First-principles data

Formula  Space group  System  Method  Remark  Result  expt.
copper rhodium fluoride (CuRhF6)  P-31c  -  r²SCAN+D3(BJ)-ATM  -  maximum spin magnetic moment on a single atom 0.999 μ_B  -
potassium iridium fluoride (KIrF6)  R-3m  -  DFT-LDA  -  maximum spin magnetic moment on a single atom 1.147 μ_B  -
magnesium chromium gallium sulfide (MgCrGaS4)  Imma  -  TASK  -  maximum spin magnetic moment on a single atom 3.027 μ_B  -
rubidium sodium manganese hydride (Rb2NaMnH6)  P-3m1  (11-20) slab, film 5.9 angstroms in thickness  r²SCAN+SOC  -  maximum spin magnetic moment on a single atom 2.099 μ_B; largest magnitude of the atomic orbital moment μ_L 0.012 μ_B  -
copper tantalum oxide (CuTa2O6)  Imm2  -  WC  -  maximum spin magnetic moment on a single atom 0.540 μ_B  -
Ca2CuFeO3S  -  (100) film, about 8 Å thick, with Al for the outermost Fe  r2SCAN meta-GGA  -  maximum spin magnetic moment on a single atom 3.864 μ_B  -
PbMn2Cl6  P-31m  -  GGA-PBEsol  -  maximum spin magnetic moment on a single atom 4.423 μ_B  -
barium hafnium manganese oxide (Ba3Hf2MnO9)  P-3m1  -  LDA+U  -  maximum spin magnetic moment on a single atom 2.993 μ_B  -
scandium gallium aluminum nitride (Sc3Ga3Al2N8)  Cmm2  neutral gallium vacancy defect (site 2 of 2), 32-site supercell  r2SCAN meta-GGA  -  maximum spin magnetic moment on a single atom 0.679 μ_B  -
BaSr2LaRuZnO8  Amm2  -  HLE16  -  maximum spin magnetic moment on a single atom 2.077 μ_B  -
Na3SbCo2O6  C2/m  -  HSE06 hybrid DFT  -  maximum spin magnetic moment on a single atom 2.684 μ_B  ordered moment = 1.79 μB (for Co, 1.5 K, neutron powder diffraction)
triclinic CuWO4 (110) surface  -  film 6.9 angstroms in thickness  HSE06 hybrid DFT  not the ground state  maximum spin magnetic moment on a single atom 0.791 μ_B  -